DFT results

Q: What does DFT (r2SCAN) give for HeCuF3 (space group R-3c)?
A: The largest atomic magnetic moment is 1.07 Bohr magnetons, the magnetic polarization J is 0.00 T and the lowest energy among non-FM spin configurations, referenced to FM is -329 meV per magnetic atom.

Q: What does hybrid DFT (HSE06) give for filled skutterudite ThRu₄P₁₂?
A: The formation energy is -0.88 eV/atom.

Task: estimate the DFT (r2SCAN) result for Mo2Si2N5 (space group R3m).
Answer: ρ 5.60 g/cm³, signed distance to the hull of all other phases (positive above) 30 meV per atom, cohesive energy of the solid 5.89 eV/atom and total DOS at the Fermi energy 0.12 per eV per atom

Task: estimate the r2SCAN+U result for BaFe(SO4)2 (space group R-3).
Answer: formation energy -2.08 eV/atom

Task: estimate the DFT-PBE result for Ba₂InSbSe₅ (space group Cmc2₁, no. 36).
Answer: average volume per atom 31.0 Å3/atom
Experiment gives it a volume of 29.56 Å³/atom (153 K, diffraction).

Q: What does hybrid DFT (HSE06) give for magnesium indium telluride (space group R3̄m, no. 166)?
A: The calculated direct band gap is 0.99 eV.

Q: What does DFT (r2SCAN) give for Cr₃OsO₈ (space group Pmmm, no. 47)?
A: The formation energy is -1.91 eV/atom.

Task: estimate the r2SCAN+rVV10 result for KCdAlSb₂ (space group Cmme, no. 67).
Answer: ρ 4.65 g/cm³, signed distance to the hull of all other phases (positive above) 28 meV per atom and cohesive energy of the solid 2.70 eV/atom